First-principles data

Crystal  Symmetry  Case  Method  Remark  Result  measured
MgLiNiIn  I-4m2  -  GGA-PBE  -  mean atomic volume 16.0 Å3/atom  -
ordered W0.5Mo0.5O3  Pm  2D sheet, number of layers: 1  rVV10  -  calculated lowest direct bandgap 2.196 eV  -
2H-AlN  -  neutral native Al interstitial, Al-rich case, periodic cell with 48 atoms  PET-OMat-S+D3(BJ) (machine-learned potential)  -  defect formation enthalpy ΔH_f 8.37 eV  -
SrBiO2Cl  Cmcm  -  GGA-PBEsol  -  mean atomic volume 19.5 Å3/atom  -
Pt2Pb7Sn  Cm  -  GGA-PBEsol  -  unit cell dimension a 9.408 Å; b lattice parameter 9.391 Å; cell length c 5.977 Å; lattice parameter β (conventional cell) 90.95 °  -
stishovite (SiO2)  P42/mnm  neutral O vacancy, under +1.2% of biaxial strain in the (001) plane, 24-atom cell, Si-rich  GGA-PBE  -  defect formation enthalpy ΔH_f 2.27 eV  -
bcc Mo  -  -  SevenNet-l3i5 (machine-learned potential)  -  mean atomic volume 15.9 Å3/atom  volume = 15.59 Å³/atom (diffraction)
ordered Mo0.25W0.75S2  R3m  2D sheet, number of layers: 1  PBE0@PBE  -  electron affinity 3.32 eV  -
(101)-oriented Bi2O2Te surface  I4/mmm  slab thickness = 11.4 Å  PBE+D4  -  electron affinity 3.27 eV  -
Ba3ZrHf2O9  P4/mmm  vanadium substituting for Hf, 1 of 4 replaced  DFT-LDA  -  unit cell dimension a 4.095 Å; cell length c 12.24 Å; average distance from the impurity site to the 6 nearest atoms 1.960 Å; relative change in mean atomic volume -2.710 %  -
(010)-oriented ZnSiS3 surface  Cc  slab thickness = 5.6 Å  GGA-PBEsol  -  mean nearest-neighbour (NN) spacing 2.098 Å; vertical distance between the film's topmost and bottommost nuclei 4.010 Å; minimum distance between any two atoms 2.029 Å  -
awaruite (Ni3Fe)  -  (111) face, slab thickness = 4.0 Å  GGA-PBE  doubtful: it includes the strain energy of another functional's geometry  surface energy σ 1.97 J m-2  -
Hf2SSeTe2  Cm  neutral Se on the Te site (site 2 of 2), calculated in a cell of 36 atoms  PBE+D3(BJ)  -  average displacement of first-nearest-neighbor atoms away from the defect site -0.027 Å; greatest distance moved by any host atom 0.034 Å  -
SrCd2Sb2  P-3m1  -  GGA-PBEsol  -  mean atomic volume 29.7 Å3/atom  volume = 30.04 Å³/atom (diffraction)
(010)-oriented Ru2Pt surface  Immm  slab thickness = 9.6 Å  GGA-PBE  -  work function Φ 4.99 eV  -
ordered GaP0.5Sb0.5  R3m  neutral vacancy on the Ga sublattice (next to 3 P and 1 Sb), vs. pure elements, 32 atoms/cell  DFT-LDA  doubtful: it includes the strain energy of another functional's geometry  defect formation enthalpy ΔH_f 2.19 eV  -
MgPbCSe  R3m  -  vdW-DF-C09  -  average DOS within approximately ±0.2 eV of the Fermi level 0.228 states/eV per atom; mean Fermi velocity ⟨v_F⟩ 2.647 10⁵ m/s  -
CsRbKScH6  F-43m  -  revTPSS  doubtful: it includes the strain energy of another functional's geometry  enthalpy of formation -0.37 eV/atom  -
Ba4As3  I-43d  neutral O interstitial defect, As-rich case, periodic cell with 28 atoms  GGA-PBEsol  -  defect formation enthalpy ΔH_f -2.53 eV  -
(001)-oriented B1 CaSe surface  -  slab thickness = 11.8 Å  HSE06@PBE  -  calculated lowest direct bandgap 3.366 eV  bulk CaSe (Fm-3m): smallest direct gap = 4.9 eV
(010)-oriented orthorhombic PdSi surface  -  slab thickness = 13.8 Å  GGA-PBEsol  -  surface energy σ 1.62 J m-2  -
trigonal Se  -  neutral native Se interstitial, vs. pure elements, 27 atoms/cell  GGA-PBEsol  doubtful  defect formation enthalpy ΔH_f 2.04 eV  -
(11-20)-oriented Zn3SSe2 surface  P3m1  slab thickness = 6.0 Å  GGA-PBE  -  ionisation energy 5.82 eV  -
(010)-oriented Ga2AlAs2Sb surface  Imm2  slab thickness = 4.1 Å  GGA-PBEsol  -  mean nearest-neighbour (NN) spacing 2.437 Å; vertical distance between the film's topmost and bottommost nuclei 3.506 Å; minimum distance between any two atoms 2.391 Å  -
ordered InSe0.5S0.5  P-3m1  2D sheet, 3 monolayers  optB86b-vdW  -  calculated lowest direct bandgap 1.010 eV  -
Sr2SbVO6  Amm2  -  LDA+U  -  net spin moment 0.08 μB per atom  -
Ba4HfZrSn2O12  I4/mmm  -  GGA-PBE  -  bulk modulus K 145 GPa  -
BiSb3SeTe5  R3m  P substituting for Se, 1 of 4 replaced  r2SCAN+D4  doubtful: it includes the strain energy of another functional's geometry  energy of substitution 1.25 eV  -
ordered Si1.5Ge0.5C  P3m1  Bi substituting for Ge, 1 of 4 replaced  PBE+D3(BJ)  doubtful  energy of substitution 2.45 eV  -
Nb5Te4  I4/m  (001) surface, 3.6 Å film  GGA-PBEsol  -  work function Φ 4.11 eV  -
Ta2NbWC4  P3m1  Zr substituting for Ta (site 2 of 2), 1 of 8 replaced  GGA-PBEsol  -  energy of substitution -0.27 eV  -
ordered GaSe0.75S0.25  P3m1  neutral Ga on the Se site (site 1 of 3), calculated in a cell of 32 atoms  PBE+D3(BJ)  doubtful: the moment doesn't fit the electron count, so bands are partly filled on this k-mesh  total spin magnetic moment of the cell 0.556 Bohr magnetons; maximum atom-resolved spin moment 0.070 Bohr magnetons  -